Simulation summary

Fe3CoNi (R3m) was studied in MEAM (force field), where its Hill-averaged shear modulus GH equals 62.83 GPa, its modulus of elasticity (Hill average) equals 169.6 GPa, its second-order elastic constant C11 equals 291.5 GPa, its second-order elastic constant C12 equals 142.0 GPa, its second-order elastic constant C13 equals 125.6 GPa and its second-order elastic constant C33 equals 321.9 GPa.

Within LDA, Y2ScAlN4 (R-3m) (+1.5% biaxial strain in the (10-10) plane) is found to have a volume per atom of 11.9 Å^3/atom.

KNa2AuO2 (I4mm) was studied in r2SCAN, where its second-order elastic constant C11 equals 77.42 GPa, its second-order elastic constant C12 equals 16.74 GPa, its second-order elastic constant C13 equals 37.36 GPa, its second-order elastic constant C33 equals 61.78 GPa and its second-order elastic constant C44 equals -2.17 GPa.

Within PBE, SrHfSb2S2 (P4mm) is found to have a volume per atom of 24.7 Å^3/atom.

brookite TiO2 (Pbca) (uniaxial strain ε = -3% along [001]) was studied in GFN1-xTB (tight binding) (remark: doubtful), where its CBM effective mass equals 2.81 m₀. When unstrained TiO2 (anatase, I41/amd) is measured, the electron mass is 1 m_e (approximate).

CdZn3O4 (P3m1) was studied in MACE-MPA-0 (machine-learned potential), where its E_form equals -1.43 eV atom⁻¹.

MnFePtNi (Pmmm) (uniaxial strain ε = +0.8% along [100]) was studied in r2SCAN, where its net magnetic moment μ equals 2.02 μB per atom.

Within PBEsol, PtSb (Fm-3m) is found to have a volume per atom of 20.4 Å^3/atom. When PtSb (P63/mmc) is measured, the volume is 20.10 Å³/atom (diffraction).

AgGaO2 (P4/mmm) was studied in rev-vdW-DF2, where its volume per atom equals 12.9 Å^3/atom. As measured, AgGaO2 (Pna21) has a volume of 13.59 Å³/atom (293 K, diffraction).

In4SbAs3 (P-43m) was studied in PBE+D3 (remark: doubtful: the k-mesh, or the interpolation on it, may be too coarse), where its Hill-averaged shear modulus GH equals 19.88 GPa, its modulus of elasticity (Hill average) equals 52.46 GPa, its second-order elastic constant C11 equals 66.11 GPa, its second-order elastic constant C12 equals 39.62 GPa, its second-order elastic constant C44 equals 26.10 GPa and its Poisson's ratio νH in the Hill approximation equals 0.320.

Within PBEsol+D3(BJ), InGa2P3 (P3m1) is found to have a volume per atom of 21.6 Å^3/atom.

Within PBEsol, PbBi (P4/mmm) (biaxial ε∥ = -2%, (110) plane) is found to have a D(E) averaged from about 0.2 eV below to about 0.2 eV above EF of 0.512 states/eV per atom, an average Fermi velocity of 11.12 10⁵ m/s and a mean in-plane stress (negative in compression) of -0.458 GPa.

Within PET-OMat-S (machine-learned potential), epsilon-Ti2N (P4_2/mnm) (biaxial ε∥ = +0.5%, (001) plane) is found to have a volume per atom of 12.5 Å^3/atom. Measurements on unstrained Ti2N (P42/mnm) find a volume of 12.37 Å³/atom (diffraction).

Within PET-OMAD-S (machine-learned potential), LaRu3SiSb (P-6m2) is found to have a bulk modulus B of 162 GPa.

Hf2SnPtS8 (P2/m) (-2.4% uniaxial strain along [100], other dimensions held) was studied in PBE+D3(BJ), where its calculated bandgap energy equals 0.62 eV.

pyrochlore Sb2Pb2O7 was studied in r²SCAN+rVV10, where its D(E) averaged from about 0.4 eV below to about 0.4 eV above EF equals 0.201 states/eV per atom.

LaTi2ScO6 (Cm) was studied in PBEsol, where its D(E) averaged from about 0.2 eV below to about 0.2 eV above EF equals 0.367 states/eV per atom.

Ba2HfZrO6 (Fm-3m) was studied in PBEsol, where its unit cell dimension a equals 8.345 Å, its density ρ equals 7.319 g/cm³, its mean nearest-neighbour (NN) spacing equals 2.253 Å, its shortest Zr–X distance (X in the first shell) equals 2.097 Å and its maximum first-shell Zr–neighbour separation r_max equals 2.097 Å.

Sn3GeO4 (Cm) (at 4 GPa) was studied in rev-vdW-DF2, where its calculated minimum direct band gap equals 1.588 eV.

Within PBE, TiCo2Al (P4/mmm) ((001)-plane biaxial strain: +2%, cell clamped out of plane) is found to have a mean nearest-neighbour (NN) spacing of 2.566 Å, a shortest Al–X distance (X in the first shell) of 2.572 Å and a maximum first-shell Al–neighbour separation r_max of 2.572 Å.

SrMgSe2 (P4/mmm) was studied in r²SCAN+rVV10, where its E_form equals -1.75 eV atom⁻¹.

Within PBEsol, B2 CoAl (Pm-3m) is found to have a unit cell dimension a of 2.823 Å, a density ρ of 6.343 g/cm³, a mean nearest-neighbour (NN) spacing of 2.445 Å and a shortest distance between cobalt and a neighbouring atom of 2.445 Å. Measurements on CoAl (Pm-3m) find a = 2.855 Å (CsCl type) and a density of 6.04 g/cm³.

W3Mo5N8 (P-6m2) (at 4 gigapascals) was studied in PET-MAD-S 1.6 (machine-learned potential), where its volume per atom equals 9.9 Å^3/atom.

InGaN2 (R3m) (uniaxial strain ε = -0.5% along [0001]) was studied in PET-OMat-S (machine-learned potential), where its volume per atom equals 13.9 Å^3/atom.

LaSc2N3 (P-3m1) was studied in MACE-MPA-0+D3(BJ) (machine-learned potential), where its bulk modulus B equals 171 GPa.

Within LDA, In2Ga (Fmmm) (Fmmm configuration) is found to have a volume per atom of 22.3 Å^3/atom.

CsCl-type FeRh was studied in WC, where its E_form equals 0.02 eV atom⁻¹.

Within LDA, HfZr4C2N3 (R3m) (at 8 gigapascals) is found to have a D(E) averaged from about 0.2 eV below to about 0.2 eV above EF of 0.237 states/eV per atom.

Within PBE, HfTiV2Si4 (Pm) ([100]–[010] shear strain: +1.5%) is found to have a D(E) averaged from about 0.2 eV below to about 0.2 eV above EF of 0.622 states/eV per atom.

Pb3ZrTi2O9 (P4mm) ((001)-plane biaxial strain: +2%, cell clamped out of plane) was studied in HSE06, where its calculated minimum direct band gap equals 3.358 eV.

Sn2AsBr (Pmn2_1) (biaxial ε∥ = -2%, (010) plane) was studied in rev-vdW-DF2, where its E(ε) − E(0) equals 4.275 meV/atom and its mean in-plane stress (negative in compression) equals -1.137 GPa.

Within PBE, NbMoN2 (P-3m1) (biaxial ε∥ = -1%, (0001) plane) is found to have a D(E) averaged from about 0.2 eV below to about 0.2 eV above EF of 0.391 states/eV per atom and an average Fermi velocity of 6.058 10⁵ m/s.